{"formula": "AuLa5(110)", "sg": "P4/mmm", "case": "7.9 Å thin film", "xc": "r2SCAN", "density of states within about 0.2 eV of the Fermi level [states/eV per atom]": 1.275}
{"formula": "FeCo", "sg": "Pm-3m", "xc": "EAM (force field)", "volume [Å³/atom]": 11.4, "experimental value": "volume = 11.66 Å³/atom (diffraction)"}